Calculated properties

formula; symmetry; functional; formation enthalpy [eV atom⁻¹]; experimental value
B2 YMg; -; DFT (r2SCAN); -0.1; formation enthalpy -25.3 kJ/mol (by calorimetry)
ScGaAl2O6; R-3; DFT (r2SCAN); -3.1; -